{"formula": "M-type lutetium orthotantalate", "measured": "LuTaO4 (P2/c): volume 11.92 Å³/atom (diffraction)", "xc": "GGA-PBEsol", "volume [Å³ per atom]": 11.8}
{"formula": "Ni2 Sb1 Sn1", "sg": "P6̄m2", "xc": "r2SCAN meta-GGA", "volume [Å³ per atom]": 17.0}
{"formula": "Ag2 Ca2 Ga1 Sn3", "sg": "Cm", "case": "at 0.5 GPa", "xc": "r2SCAN meta-GGA", "volume [Å³ per atom]": 23.6}
{"formula": "Ba1 Ca1 Mo2 O8", "sg": "I4̄", "xc": "GGA-PBEsol", "volume [Å³ per atom]": 14.6}